Computed values

Crystal & Space group & Case & experimental value & Theory & Remark & Result \\
\hline
rock-salt TaC & - & (110)-oriented surface, film 15.7 angstroms in thickness & TaC (Fm-3m): work function = 3.8 eV & revPBE & - & work function Φ 3.9 eV \\
ordered In₀.₇₅Ga₀.₂₅Te₀.₂₅Se₀.₇₅ & Cm, No. 8 & two-dimensional structure, layer count 1 & - & optB88-vdW & doubtful & electron affinity (EA) 4.6 eV \\
ordered Ba₀.₅SrCa₁.₅Hg₂ & Pm, No. 6 & - & - & DFT (PBE) & doubtful: it includes the strain energy of another functional's geometry & ΔHf -0.4 eV/atom \\
fluorite-type CoSi₂ & - & (111)-oriented surface, film 18.4 angstroms in thickness & - & WC & doubtful: it includes the strain energy of another functional's geometry & γ_surf 1.7 J m-2 \\
monoclinic ZnWO₄ & - & (001)-oriented surface, film 4.9 angstroms in thickness & - & DFT-LDA & - & electron affinity (EA) 4.2 eV \\
C2 Si1 Ta1 & P6₃mc, No. 186 & - & - & RPBE & - & N(E) within ~0.4 eV of EF 0.340 states/eV per atom \\
Cs1 F6 Rb1 Ti1 & P3m1, No. 156 & (112̄0)-oriented surface, film 9.1 angstroms in thickness & - & PET-MAD-S 1.6+D3(BJ) (machine-learned potential) & - & γ_surf 0.5 J m-2 \\
NbWS2Se2 & Cm & - & - & r²SCAN+D3(BJ) & - & V/N 20 Å³/atom \\
Ag & - & (111)-oriented surface, film 11.7 angstroms in thickness & Ag (Fm-3m): mean surface energy = 1.13 J/m² & WC & doubtful: it includes the strain energy of another functional's geometry & γ_surf 1.0 J m-2 \\
L11 NiCu & R-3m & (11-20) surface, 3.7 Å film & - & MEAM (force field) & - & γ_surf 1.6 J m-2 \\
η-TiNi₃ & - & - & volume = 11.67 Å³/atom (diffraction) & DFT (PBEsol) & - & V/N 11 Å³/atom \\
ordered Ba₀.₅Sr₀.₅TiO₃ & Fm3̄m, No. 225 & - & - & DFT (r2SCAN) & - & V/N 12 Å³/atom \\
antifluorite Ir₂P & - & Sb substituting for P (Sb(P)), on 1 of 8 sublattice sites & - & RPBE & doubtful: it includes the strain energy of another functional's geometry & energy of substitution 2.4 eV \\
Ge4SSeTe2 & Pm & sheet, 2 layers & - & rev-vdW-DF2 & doubtful & electron affinity (EA) 4.4 eV \\
delafossite CuInO₂ & - & (101̄0)-oriented surface, film 5.7 angstroms in thickness & - & DFT-LDA & doubtful: it includes the strain energy of another functional's geometry & γ_surf 1.6 J m-2 \\
ordered Sc₀.₅Al₀.₅N & C2/m, No. 12 & (010)-oriented surface, film 4.5 angstroms in thickness & - & DFT (PBEsol) & - & γ_surf 3.2 J m-2 \\
ordered In₀.₂₅Ga₀.₂₅Al₀.₅N & P222₁, No. 17 & neutral Al-site vacancy (V(Al)) (site 2 of 2), calculated in a cell of 32 atoms & - & revTPSS & - & total spin moment per cell 3 Bohr magnetons; largest on-site spin moment 0.488 Bohr magnetons \\
ordered BiBr₀.₅Cl₂.₅ & - & two-dimensional structure & - & WC & doubtful & ionisation energy 7.8 eV \\
Ge2 Th1 & I4₁/amd, No. 141 & (110)-oriented surface, film 7.1 angstroms in thickness & - & DFT (r2SCAN) & - & work function Φ 3.8 eV \\
LiMg7 & P-6m2 & - & - & MACE-MPA-0 (machine-learned potential) & - & V/N 22 Å³/atom \\
Al4 In1 N6 Sc1 & C2/m, No. 12 & - & - & DFT (r2SCAN) & - & V/N 10 Å³/atom \\
orthorhombic NiGe & - & (100)-oriented surface, film 8.1 angstroms in thickness & - & DFT (r2SCAN) & - & N(E) within ~0.2 eV of EF 0.549 states/eV per atom \\
rhombohedral BiI₃ & R3̄, No. 148 & - & formation enthalpy = -151 kJ/mol (298 K) & DFT-LDA & - & ΔHf -0.8 eV/atom \\
SrMg2As2 & P-3m1 & neutral As vacancy, under -3% of biaxial strain in the (0001) plane (on the ordered crystal's own axes), 30-atom cell & - & PBE0 & doubtful: the moment doesn't fit the electron count, so bands are partly filled on this k-mesh & calculated largest gap near EF 1.635 eV; calculated HOMO-LUMO energy gap ΔEHL 0.000 eV; total spin moment per cell 0.509 Bohr magnetons; largest on-site spin moment 0.018 Bohr magnetons \\